First-principles data

ordered Si0.5Ge0.4Sn0.1 (R3m); PET-OMAD-S (machine-learned potential); atomic volume: 22.3 A^3/atom
Ti2P4Te (P-6m2); PW91; atomic volume: 25.1 A^3/atom
Ca2HfNbO6 (P4/mmm); GGA-PBE; atomic volume: 13.5 A^3/atom
ordered Mg0.5Zn0.5F2 (Cmmm), +1.6% [010] uniaxial strain; LDA; atomic volume: 10.8 A^3/atom
SiGe (R-3m), +1% uniaxial strain along [0001]; LDA; atomic volume: 21.1 A^3/atom
AlTaO4 (P-4m2); GGA-PBEsol; atomic volume: 9.7 A^3/atom [experiment: AlTaO4 (C2/m): volume = 11.73 Å³/atom (diffraction)]
ZrWS4 (P-6m2); GFN1-xTB (tight binding) (remark: doubtful: it relaxed to a cell whose proportions differ from the given one's by over 8%); atomic volume: 19.0 A^3/atom
ordered AlP0.5As0.5 (P213); PET-OMAD-S (machine-learned potential); atomic volume: 19.8 A^3/atom
TaVC (P3m1); LDA; atomic volume: 12.0 A^3/atom
Ge2Si9C (P3m1), ε_biax = -0.8% in the (0001) plane; GGA-PBEsol; atomic volume: 18.7 A^3/atom
In4Al2As5Sb (Cm), ε_biax = -1% in the (100) plane; r²SCAN; atomic volume: 27.2 A^3/atom
rhombohedral KNbO3 (R3m), started as R3c; GGA-PBE; atomic volume: 13.4 A^3/atom [experiment: KNbO3 (P4mm): volume = 12.98 Å³/atom (diffraction)]
Ge3C (P3m1); GFN1-xTB (tight binding); atomic volume: 18.4 A^3/atom
Cu2CoSnS4 (C2); PET-OMat-S (machine-learned potential); atomic volume: 19.8 A^3/atom [experiment: Cu2CoSnS4 (I-42m): volume = 19.63 Å³/atom (diffraction)]
In (I-43d), -3% biaxial strain in the (001) plane; GGA-PBEsol; atomic volume: 25.5 A^3/atom [experiment: unstrained In (I4/mmm): volume = 26.02 Å³/atom (diffraction)]
CoNiSi4 (R-3m); MACE-MPA-0 (machine-learned potential); atomic volume: 13.2 A^3/atom
CaHfO2F2 (R3m), -2.4% [11-20] uniaxial strain; PET-OMAD-S (machine-learned potential); atomic volume: 12.0 A^3/atom
In3Ag5O4 (C2/m), at 6 GPa; r²SCAN; atomic volume: 17.4 A^3/atom
Sc2Ge2Te5 (P-3m1), ε_biax = +1.6% in the (0001) plane; rev-vdW-DF2; atomic volume: 29.1 A^3/atom
Ba2BiTaO6 (R-3), ε_biax = -2% in the (0001) plane; PET-MAD-S 1.6 (machine-learned potential); atomic volume: 15.5 A^3/atom
AlZr (P-6m2); GGA-PBEsol; atomic volume: 19.4 A^3/atom
Y2Zr2O7 pyrochlore, ε_biax = -1.6% in the (001) plane; r²SCAN; atomic volume: 12.8 A^3/atom
AlNbO4 (P-4m2); r²SCAN; atomic volume: 9.8 A^3/atom
MnFe2Co2Ni7 (Amm2), ε_biax = -3.6% in the (001) plane; SevenNet-0 (machine-learned potential); atomic volume: 10.6 A^3/atom